Simulation summary

According to r2SCAN meta-GGA, Ni6CuGe (#187) (+3% [1-100] uniaxial strain, lateral dimensions fixed) has a density of states N(E) averaged over approximately EF ± 0.2 eV of 0.949 states/eV per atom, a spin polarization near the Fermi level of -59.74 % and a highest spin magnetic moment among all atomic sites of 0.457 μB.
At the mBEEF level, Sr2Ni3O5 (#65) (remark: doubtful: it includes the strain energy of another functional's geometry) shows a formation energy per atom of -1.81 eV/atom.
At the vdW-DF-cx level, CdTlN3O6 (#146) (remark: doubtful: it includes the strain energy of another functional's geometry) shows a formation energy per atom of -0.64 eV/atom.
According to DFT (PBEsol), WPdSi (#62) (at the lattice parameters of TiPdSi) has a density of states N(E) averaged over approximately EF ± 0.4 eV of 0.580 states/eV per atom.
At the HSE12s level, C2H6Zn (#14) (at 8 gigapascals) shows a calculated min. direct gap of 5.725 eV and a directionally averaged hole effective mass (harmonic mean) of 1.320 mₑ.
According to vdW-DF-cx, ilmenite nickel titanate has a highest spin magnetic moment among all atomic sites of 1.483 μB. In experiments on it, the ordered moment is 2.2 μB (trigonal, for Ni, 4.2 K).
At the r2SCAN meta-GGA level, MoMn3S4 (#215) (remark: doubtful) shows a formation energy per atom of -0.81 eV/atom.
According to HSE06+D3, C4H12Cl2PtS2 (#14) has an a-axis length of 8.372 Å, a b-axis length of 5.967 Å, a unit-cell edge length c of 11.30 Å, a calculated density of 2.644 g/cc, an average nearest-neighbour interatomic distance of 1.328 Å and a β angle of the conventional unit cell of 119.7 °. In the lab, it shows a = 8.486 Å (295 K, synchrotron powder diffraction, on the paper's own axes).
According to r²SCANh, ZB indium phosphide (applied [001]–[110] shear of +4.5%) has a calculated band-gap energy of 1.40 eV. In the lab, unstrained InP (zinc blende, F-43m) shows a band gap of 1.34 eV (300 K).
According to SevenNet-l3i5 (machine-learned potential), delafossite CuScO2 (R-3m) has an incompressibility of 130 GPa.
At the r²SCAN+D3(BJ) level, ZrSO (#62) shows a formation energy per atom of -2.76 eV/atom.
At the r2SCAN meta-GGA level, Au2Cu2SnBi (Cmcm) shows an a-axis length of 6.000 Å, a b-axis length of 12.78 Å, a unit-cell edge length c of 6.007 Å, a calculated density of 12.24 g/cc and an average nearest-neighbour interatomic distance of 2.692 Å.
At the SevenNet-l3i5 (machine-learned potential) level, RbKSc2As2O (#107) shows a formation energy per atom of -1.49 eV/atom.
According to r2SCAN meta-GGA, CdHg2Zn2S5 (C2221) has an effective mass of electrons of 0.12 mₑ.
According to PBEsol+DMFT, a 2D sheet of NbSe2Cl2 (uniaxial ΔL/L0 = -2% along the in-plane direction orthogonal to a shortest lattice vector) has a maximum dynamically screened moment of a d shell in the paramagnetic state of 0.067 μB and a maximum instantaneous local moment of a d shell of 1.578 μB.
According to HSE06 hybrid DFT, Pb3Sn2CdTe6 (C2/m) has a formation energy per atom of -0.38 eV/atom.